DFT results

compound; space group; theory; average volume per atom [A^3/atom]; measured
ordered Rb0.5Na0.5NO3; Cm; DFT (r2SCAN); 14.3; -
Be4SiN4; Cm; DFT (r2SCAN); 7.5; -
Ti3B2O; Cmmm; DFT-PBE; 10.4; -
BiLiO2; Ibam; r2SCAN+D3; 14.0; volume = 14.51 Å³/atom (diffraction)